Simulation summary

Calculations on V10MnCuSi4 (I-42m) (at 20 GPa) with r2SCAN yield a change in volume of -7.791 %. Calculations on NiO$_3$Zr (#148) with rigid-ion Morse (force field) yield a bulk modulus of 162 GPa. Calculations on Li2YScSe4 (P2/m) with SevenNet-0 (machine-learned potential) yield a shear modulus (Hill average) of 18.99 GPa, a Young's modulus (Hill average) of 49.90 GPa, a Poisson's ratio (Hill average) of 0.314, a longitudinal speed of sound in a polycrystal of 4.017 km/s, a transverse speed of sound in a polycrystal of 2.093 km/s and an elastic Debye temperature of 248.1 K. Calculations on B$_4$Ta$_3$ (#71) with MACE-MPA-0 (machine-learned potential) yield a volume of 10.4 Å³/atom. Measurements on it find a volume of 10.30 Å³/atom (diffraction). Calculations on BeGa$_2$Te$_4$ (#82) (+1% biaxial strain in the (001) plane) with r2SCAN yield a mean electron mass of 0.48 m_e. With HSE06, we obtain for MgO$_3$Si post-perovskite (#63) (at 4.5 GPa) a longest distance from O to its first shell of neighbours of 1.793 Å and a change in volume of -1.896 %. Calculations on CsGeS$_3$ (#2) with PBE0 yield a computed smallest direct gap of 3.372 eV. With PBEsol, we obtain for BeCdHgSe3 (P3m1) (on the lattice of BeCdHgS3) a computed smallest direct gap of 0.508 eV. Calculations on Al$_2$PtSr (#11) with PBEsol yield a transverse speed of sound in a polycrystal of 2.420 km/s and an elastic Debye temperature of 287.0 K. With LDA, we obtain for GeInSb (#160) (remark: without LO-TO splitting) a top optical phonon of 165 cm-1. Calculations on SeSnTe (#1) (on the lattice of WSeTe) with rev-vdW-DF2 yield a density of states within about 0.4 eV of the Fermi level of 0.424 states/eV per atom. Calculations on Lu2SSe2 (Immm) (-2% uniaxial strain along [001]) with HSE06 yield a computed band gap of 1.79 eV. Calculations on MoCo3Si2 (P4/mmm) (on the lattice of MoRu3Si2) with r2SCAN-L yield a net moment of 0.41 μB/atom. Calculations on F$_4$KLa (#123) (on the lattice of LaAgF4) with PET-MAD-S 1.6 (machine-learned potential) yield a bulk modulus of 80 GPa. With PET-MAD-S 1.6 (machine-learned potential), we obtain for CF$_2$N$_2$Sr$_2$ (#164) an elastic constant C44 of 5.22 GPa and a Poisson's ratio (Hill average) of 0.401. With PBEsol+SOC, we obtain for Pt$_5$RuZn$_4$ (#123) a density of states within about 0.2 eV of the Fermi level of 0.578 states/eV per atom. Calculations on Pt7Ge (Fm-3m) with PET-OMAD-S (machine-learned potential) yield a bulk modulus of 252 GPa. With PBEsol+U, we obtain for Ba2TiSnO6 (Fm-3m) a computed band gap of 2.91 eV. With N12, we obtain for CdHg$_3$S$_3$Te (#160) (remark: without LO-TO splitting) a top optical phonon of 253 cm-1. With HSE06, we obtain for AsB$_4$Mo$_{10}$P (#97) (+2% uniaxial strain along [100]) a computed band gap of 0.00 eV. Calculations on Y2NiAl4Ge2 (I4/mmm) with r2SCAN (remark: doubtful) yield a density of states within about 0.2 eV of the Fermi level of 0.336 states/eV per atom. Calculations on CeAuGe (P63mc) with mBEEF yield a net moment of 0.34 μB/atom. Calculations on MgCd3Te4 (P21/m) with PBEsol yield an energy of formation of -0.38 eV/atom. Calculations on MgZr8 (P6/mmm) with r2SCAN+SOC yield an energy of formation of 0.02 eV/atom. Calculations on Hf$_2$Se$_8$TiZr (#3) (+1.6% biaxial strain in the (100) plane) with r2SCAN+rVV10 yield a computed smallest direct gap of 0.514 eV. Calculations on B$_2$GaInN$_4$ (#121) with LDA yield an energy of formation of -0.51 eV/atom. With B1WC, we obtain for K2NiF4-type Ca$_2$GeO$_4$ a computed band gap of 4.82 eV. Calculations on Cu$_2$GeHgS$_2$Se$_2$ (#42) with v2-sregTM yield a computed smallest direct gap of 0.179 eV. With PET-OMat-S (machine-learned potential), we obtain for BiMgN$_4$SbZn (#7) (+2% biaxial strain in the (001) plane, other dimensions held) an energy relative to the unstrained cell of 7.050 meV/atom and a mean in-plane stress, positive in tension of 3.564 GPa. With PBEsol, we obtain for Fe$_2$Pd (#164) (on the lattice of Fe2Ni) a net moment of 1.88 μB/atom. Calculations on Cu$_2$HPTe$_4$ (#1) with SevenNet-0 (machine-learned potential) yield a volume of 25.0 Å³/atom. With PBEsol, we obtain for Co$_3$Ni$_4$Pd (#10) a density of states within about 0.2 eV of the Fermi level of 1.064 states/eV per atom, a spin polarisation near the Fermi level of -73.15 % and a largest spin moment on one atom of 1.762 μB.